Formula & Symmetry & System & Theory & Remark & Highest zone-center phonon frequency [cm⁻¹] & experiment \\
\hline
Nb₅Mn & Cmmm & - & r²SCAN & without LO-TO splitting & 251 & - \\
ScFClI & R3m & - & HSE06+D3(BJ) & without LO-TO splitting & 357 & - \\
rock-salt gallium mononitride & - & -1% equibiaxial strain in (111) & PET-OMat-S+D3(BJ) (machine-learned potential) & without LO-TO splitting & 256 & unstrained GaN (F-43m): highest zone-centre phonon = 552 cm⁻¹ \\
RbCuO & I4/mmm & - & GGA-PBEsol & without LO-TO splitting & 607 & - \\
YSi2 & P6/mmm & - & r²SCAN & without LO-TO splitting & 409 & - \\
HgAl₄Sb₄S & R3m & - & GGA-PBEsol & without LO-TO splitting & 435 & - \\
ordered Cd₀.₂₅Zn₀.₇₅Se₀.₂₅Te₀.₇₅ & Amm2 & - & PET-MAD-S 1.6 (machine-learned potential) & without LO-TO splitting & 179 & - \\
HfPtCuIn & F-43m & - & PET-OMAD-S (machine-learned potential) & without LO-TO splitting & 155 & - \\
BaLa₂O₂ & I4/mmm & - & r²SCAN & without LO-TO splitting & 372 & - \\
MgHf2Au3 & P4/mmm & - & PET-OMat-S (machine-learned potential) & without LO-TO splitting & 222 & - \\
Cd₂ZnSeTe₂ & Cm & - & Stillinger-Weber (force field) & without LO-TO splitting & 293 & - \\
Au₂InSnSb₂ & R3m & - & HSE06 & without LO-TO splitting & 124 & - \\
MgCu₂Ga & P4/mmm & - & HISS & without LO-TO splitting & 293 & - \\
pseudowollastonite-type strontium metasilicate & - & ε_biax = +1.6% in the (100) plane, all other strains zero & rigid-ion Morse (force field) & without LO-TO splitting & 998 & - \\
Nb₂Ni₃RhAl₆ & I4mm & at p = 10 GPa & r²SCAN & without LO-TO splitting & 401 & - \\
Fe₃Al₂Pb & P6̄m2 & - & MACE-MPA-0 (machine-learned potential) & without LO-TO splitting & 298 & - \\
ScSn₂TaO₆ & Amm2 & - & GGA-PBEsol & without LO-TO splitting & 737 & - \\
AsSeCl & P2₁/m & - & rev-vdW-DF2 & without LO-TO splitting & 264 & - \\
cristobalite-type germanium(IV) oxide & P4₁2₁2 & +2.25% [100] uniaxial strain & GGA-PBEsol & without LO-TO splitting & 915 & unstrained GeO2 (rutile-type, P42/mnm): highest zone-centre phonon = 873 cm⁻¹ (300 K, micro-Raman spectroscopy) \\
ordered NaKS₀.₅Se₀.₅ & P4mm & - & PET-OMat-S (machine-learned potential) & without LO-TO splitting & 231 & - \\
2H-tantalum(IV) selenide & P6₃/mmc & - & rev-vdW-DF2 & without LO-TO splitting & 259 & - \\
B2 NiAl & Pm-3m & +2% uniaxial strain along [110] & GGA-PBEsol & without LO-TO splitting & 310 & - \\
AcHgO₆I & P312 & +3% equibiaxial strain in (0001) & r2SCAN+D3(BJ) & without LO-TO splitting & 694 & - \\
Cu₂ZnSiSe₂Te₂ & Fmm2 & -1% [001] uniaxial strain & r²SCAN & without LO-TO splitting & 371 & - \\